DFT results

formula & symmetry & case & theory & remark & result & expt. \\
\hline
RbCd4P3 & R-3m & - & PET-OMat-S (machine-learned potential) & without LO-TO splitting & top zone-centre optical mode 259 cm⁻¹ & - \\
rock-salt rubidium bromide & - & - & GW (G0W0@PBE) & - & calculated bandgap 6.83 eV & band gap 7.2 eV (rock salt, mostly low-temperature values) \\
K2TaNbO6 & P4/mmm & - & LDA & - & ΔHf -2.95 eV/atom & - \\
Tl2PdCl4 & P4/mmm, no. 123 & - & PBE & - & atomic volume 32.3 Å³ per atom & volume 31.39 Å³/atom (diffraction) \\
ordered LaAl0.5In0.5Ge0.5Si0.5 & Imm2, no. 44 & +0.75% strain applied along the [100] axis & PBEsol & - & DOS within ~0.2 eV of EF 0.267 states/eV per atom; strain energy 0.226 meV/atom; applied uniaxial stress (σ > 0 for tension) 0.565 GPa & - \\
aluminium nitride & F-43m, no. 216 & - & PBE & - & εs 8.6 & AlN (F-43m): static permittivity 8.07 (film, from the ellipsometric dielectric function) \\
Ti5S8 & C2/m, no. 12 & +1.2% (001) biaxial strain & SevenNet-0 (machine-learned potential) & - & strain energy 1.745 meV/atom; mean biaxial stress (tension positive) 1.244 GPa & - \\
MnFe2CoNi8 & P4/mmm, no. 123 & -1.5% strain applied along the [001] axis & PBE & - & a-axis length 3.563 Å; lattice constant c 10.53 Å; ρ 8.632 g/cc; mean NN distance 2.488 Å; smallest first-neighbour distance of iron 2.480 Å; d_max from Fe to its first coordination shell 2.519 Å & - \\
LaYPt4Ga4 & P4mm, no. 99 & +2% (001) biaxial strain & PBEsol & - & ε⊥ (normal to the (001) plane) -2.929 % & - \\
4H-Ba0.5Sr0.5MnO3 & - & +2% (0001) biaxial strain & PBEsol & not the ground state & calculated bandgap 0.29 eV & - \\
ZnCdTe2 & P-4m2 & at 4.5 GPa & WC & - & calculated bandgap 0.98 eV & - \\
TaZn2 & Fd-3m & - & r2SCAN & without LO-TO splitting & top zone-centre optical mode 338 cm⁻¹ & - \\
NbWV2O8 & P2/m & +1% uniaxial strain along [100] & PBE & - & DOS within ~0.4 eV of EF 0.495 states/eV per atom; spin polarisation near the Fermi level 68.84 %; maximum spin magnetic moment on a single atom 1.642 μB; strain energy 0.478 meV/atom; applied uniaxial stress (σ > 0 for tension) 1.544 GPa & - \\
Ga2AlN3 & P3m1, no. 156 & +1.5% strain applied along the [11-20] axis & LDA & - & CBM effective mass 0.22 m₀ & - \\
CaCdCl4 & - & two-dimensional structure & HSE06 & - & calculated bandgap 5.67 eV & - \\
Li2TiWO6 & P4/m & - & WC & doubtful: it includes the strain energy of another functional's geometry & ΔHf -2.43 eV/atom & - \\
HgZnS2 & P3m1 & +2.25% shear strain between [1-100] and [11-20] & SevenNet-0 (machine-learned potential) & - & strain energy 0.628 meV/atom; shear stress τ 0.380 GPa & - \\
ordered Ni2Ge0.75Si0.25 & Pmm2, no. 25 & +1.5% strain along [010], no Poisson relaxation & r2SCAN & - & mean NN distance 2.354 Å; smallest first-neighbour distance of germanium 2.275 Å; d_max from Ge to its first coordination shell 2.642 Å & - \\
ordered W0.25Mo0.75S2 & Pmm2, no. 25 & +2% (010) biaxial strain & r2SCAN+rVV10 & - & d_max from Mo to its first coordination shell 2.429 Å; ε⊥ (normal to the (010) plane) -0.808 % & - \\
FeCoPt & P3m1, no. 156 & - & PBE & - & DOS within ~0.2 eV of EF 1.159 states/eV per atom; mean magnitude of the group velocity on the Fermi surface 2.752 10⁵ m/s; spin polarisation near the Fermi level -65.40 %; maximum spin magnetic moment on a single atom 2.703 μB & - \\
Cd4Hg2STe5 & P3m1, no. 156 & +1% strain applied along the [0001] axis & MACE-MPA-0 (machine-learned potential) & - & atomic volume 35.4 Å³ per atom & - \\
ZrSSe & P3m1 & on the lattice of SnSSe & GW (G0W0@PBE) & - & calculated bandgap 1.29 eV & ZrSSe (P-3m1): band gap 1.46 eV (single crystal, n-type, approximate) \\
VNi3N & Pm-3m & - & SevenNet-l3i5 (machine-learned potential) & - & bulk modulus B0 239 GPa & - \\
Li2Ag3F6 & C2/m & - & SevenNet-0 (machine-learned potential) & - & ΔHf -1.67 eV/atom & - \\